Computed values

B12PbSn (P4/mmm), at 12 GPa by HSE06@PBE => calculated smallest direct gap 1.457 eV
BiPd (P6₃/mmc, hexagonal), +0.8% uniaxial deformation along [1-100] by PW91 => volume 23.6 Å³ per atom [lab value: unstrained BiPd (P63/mmc): volume 22.04 Å³/atom (diffraction)]
NbMo₃C₂N₂ (P3m1, trigonal), +0.8% uniaxial deformation along [11-20] by DFT-PBEsol => density of states within about 0.2 eV of the Fermi level 0.339 states/eV per atom, energy relative to the unstrained cell 1.061 meV/atom, uniaxial stress, positive in tension 4.243 GPa
VGeGa (Fdd2, orthorhombic) by DFT-PBEsol => density 7.477 g/cm³, mean distance to the nearest neighbour 2.541 Å, lattice constant a 4.867 Å, lattice constant b 8.545 Å, lattice constant c 8.258 Å, mean distance from the Ga site to its 10 nearest neighbours 2.694 Å
chromium ferrite (Imma, orthorhombic) by PBE+U => lattice constant a 6.095 Å, lattice constant b 6.102 Å, lattice constant c 8.430 Å
Hf₂CN (P4/mmm, tetragonal), under an applied pressure of 8 GPa by DFT-PBE => density of states within about 0.2 eV of the Fermi level 0.215 states/eV per atom, mean Fermi velocity 9.136 10⁵ m/s
In₄Sb₃P (P-43m, cubic) by DFT (LDA) => bulk modulus 52 GPa
HfPtSe₄ (P2/m, monoclinic) by r2SCAN+D3(BJ) => volume 23.4 Å³ per atom
LiCl (P63mc) by HSE06@PBE => calculated band gap 7.30 eV [lab value: LiCl (phase not stated): band gap 9.4 eV (minimum gap)]
ScTlSe2 (R-3m), -3.6% uniaxial strain along [0001] by DFT-PBEsol => volume 24.7 Å³ per atom
hafnium silicate (Cmmm, orthorhombic) by DFT-PBE => calculated band gap 1.94 eV [lab value: HfSiO4 (amorphous): band gap 6.0 eV]
TaW₂ (Fmmm, orthorhombic), ε = +2.4% along [001], all other strain components zero by DFT-PBEsol => mean distance to the nearest neighbour 2.751 Å, shortest distance from W to its first shell of neighbours 2.741 Å, longest distance from W to its first shell of neighbours 2.829 Å
HfMo₂Cr (P2/m, monoclinic), [010]–[100] shear strain: +2.25% by SevenNet-0 (machine-learned potential) (remark: doubtful: it relaxed to a cell whose proportions differ from the given one's by over 8%) => energy relative to the unstrained cell 0.816 meV/atom, shear stress 0.710 GPa
Mn₄ZnO₈ (C2/m, monoclinic) by DFT-PBE => net magnetic moment 0.15 μB per atom
Sb2SeTe2, sheet, +1.5% uniaxial strain along a shortest lattice vector, other dimensions held by DFT-PBEsol => mean electron effective mass 0.10 electron masses
titanium dioxide (anatase) by PET-OMAD-S (machine-learned potential) (remark: without LO-TO splitting) => highest zone-center phonon frequency 612 cm⁻¹ [lab value: highest zone-centre phonon 639 cm⁻¹ (anatase, powder, Raman)]
SrGe₂SiS₅ (Cm, monoclinic) by DFT-PBE => mean electron effective mass 1.49 electron masses
Li₂LaBiS₄ (C2/m, monoclinic) by PET-MAD-S 1.6+D3(BJ) (machine-learned potential) => formation energy -1.57 eV per atom
Sn₂Si₃Ge₅ (I-4m2, tetragonal) by hybrid DFT (HSE06) => calculated band gap 0.68 eV
Fe₂Ni (I4/mmm, tetragonal) by DFT-PBE => density of states within about 0.2 eV of the Fermi level 0.811 states/eV per atom, mean Fermi velocity 3.582 10⁵ m/s, spin polarisation near the Fermi level -39.20 %, largest spin moment on one atom 2.553 μB
indium monoselenide (R3m, rhombohedral), biaxial ε_∥ = +0.75%, (0001) plane by PBE+D3(BJ) => lowest optical phonon at the zone centre (negative if imaginary) 38.92 cm⁻¹
tetragonal γ-lithium aluminate, biaxial ε_∥ = +1.6%, (001) plane by DFT-PBE => volume 11.1 Å³ per atom [lab value: unstrained LiAlO2 (P41212): volume 10.43 Å³/atom (345 K, diffraction)]
Ge₂Si₄C (Cm, monoclinic), biaxial ε_∥ = -3%, (010) plane by PET-OMAD-S (machine-learned potential) => energy relative to the unstrained cell 20.79 meV/atom, mean in-plane stress, positive in tension -6.469 GPa
ScGe₂SbTe₅ (P3m1, trigonal), biaxial ε_∥ = +0.75%, (0001) plane by rev-vdW-DF2 => volume 29.4 Å³ per atom